{"compound": "TiVO3(11-20) surface", "space_group": "R3c", "method": "r2SCAN", "ionisation energy [eV]": 4.27}
{"compound": "α-GeSe(100) surface", "method": "r2SCAN+rVV10", "ionisation energy [eV]": 4.99, "experiment": "ionisation energy 5.12 eV (orthorhombic layered, (100) face, UPS)"}
{"compound": "Na3As-type Li3P(0001) surface", "method": "r2SCAN", "ionisation energy [eV]": 3.07}
{"compound": "Bi2O2(SO4)", "space_group": "C2/c", "system": "(10-1) surface", "method": "r2SCAN+rVV10", "ionisation energy [eV]": 6.07}
{"compound": "CaMg2P2", "space_group": "P-3m1", "system": "(01-11) surface", "method": "r2SCAN+rVV10", "ionisation energy [eV]": 4.01}
{"compound": "NiFe2O4", "space_group": "P4122", "system": "(110) surface", "method": "r2SCAN+U", "ionisation energy [eV]": 5.54}
{"compound": "MgHgSn2P4(100) surface", "space_group": "I-4", "method": "r2SCAN+rVV10", "ionisation energy [eV]": 5.29}
{"compound": "MgTiN2", "space_group": "R-3m", "system": "(10-14) surface", "method": "r2SCAN", "ionisation energy [eV]": 4.31}
{"compound": "As2Se5", "space_group": "Fdd2", "system": "(100) surface", "method": "r2SCAN", "ionisation energy [eV]": 5.64}
{"compound": "K6Si2OS6(010) surface", "space_group": "P21/c", "method": "r2SCAN", "ionisation energy [eV]": 3.71}
{"compound": "Li3PaO4(100) surface", "space_group": "I4/mmm", "method": "r2SCAN", "ionisation energy [eV]": 4.41}
{"compound": "Ba2NbVO6(310) surface", "space_group": "I4/mmm", "method": "r2SCAN", "ionisation energy [eV]": 2.60}
{"compound": "CaV2O6(20-1) surface", "space_group": "C2/m", "method": "r2SCAN", "ionisation energy [eV]": 8.55}
{"compound": "As4S3", "space_group": "Pnma", "system": "(011) surface", "method": "r2SCAN+rVV10", "ionisation energy [eV]": 5.88}
{"compound": "Ni7O8", "space_group": "Fm-3m", "system": "(211) surface", "method": "r2SCAN", "ionisation energy [eV]": 5.12}
{"compound": "BaLa2Ta2N6(001) surface", "space_group": "I4/mmm", "method": "r2SCAN", "ionisation energy [eV]": 1.04}